Computed values

HSEsol gives the neutral point defect V<sub>Se</sub> (site 2 of 3) in ordered WS<sub>0.5</sub>Se<sub>1.5</sub> (space group P3m1, No. 156) (24-atom cell) a theoretical largest eigenvalue gap in the neighborhood of the Fermi level of 1.053 eV and a theoretical energy gap between occupied and unoccupied states of 1.053 eV.
LDA gives GeBi<sub>2</sub>Sb<sub>2</sub>Te<sub>7</sub> (space group P-3m1, No. 164) a theoretical largest eigenvalue gap in the neighborhood of the Fermi level of 0.250 eV and a theoretical energy gap between occupied and unoccupied states of 0.250 eV.
HSE06@PBE predicts that ordered MoSe<sub>1.5</sub>Te<sub>0.5</sub> (space group P-3m1, No. 164) has a theoretical largest eigenvalue gap in the neighborhood of the Fermi level of 0.883 eV and a theoretical energy gap between occupied and unoccupied states of 0.883 eV. When MoSe1.5Te0.5 (alloy, P63/mmc) is measured, the optical gap is 1.42 eV (1 layer, photoluminescence peak).
GGA-PBE predicts that alpha-Mg<sub>3</sub>Sb<sub>2</sub> has a theoretical largest eigenvalue gap in the neighborhood of the Fermi level of 0.205 eV and a theoretical energy gap between occupied and unoccupied states of 0.205 eV. As measured, it has a band gap of 0.82 eV (hexagonal).
GGA-PBE predicts that rock salt MgS (space group Fm-3m, No. 225) has a theoretical largest eigenvalue gap in the neighborhood of the Fermi level of 2.758 eV and a theoretical energy gap between occupied and unoccupied states of 2.758 eV.
PBE0 predicts that a neutral Pd-on-Na antisite in Na2PdC2 (space group P-3m1) (under -2% of biaxial strain in the (0001) plane (on the ordered crystal's own axes), 30-atom cell) (remark: doubtful) has a theoretical largest eigenvalue gap in the neighborhood of the Fermi level of 1.151 eV and a cell spin magnetic moment of 1 μB. When undoped Na2PdC2 (P-3m1) is measured, the smallest direct gap is 2.09 eV (powder, diffuse reflectance).
HSE06@PBE gives the point defect Ge<sub>C</sub> in 2H-SiC (1 in 18) a theoretical largest eigenvalue gap in the neighborhood of the Fermi level of 2.439 eV and a theoretical energy gap between occupied and unoccupied states of 2.439 eV. When undoped SiC (2H, P63mc) is measured, the band gap is 3.3 eV.
r²SCAN gives MgCd3ZnTe5 (space group Cm) a theoretical largest eigenvalue gap in the neighborhood of the Fermi level of 1.641 eV and a theoretical energy gap between occupied and unoccupied states of 1.641 eV.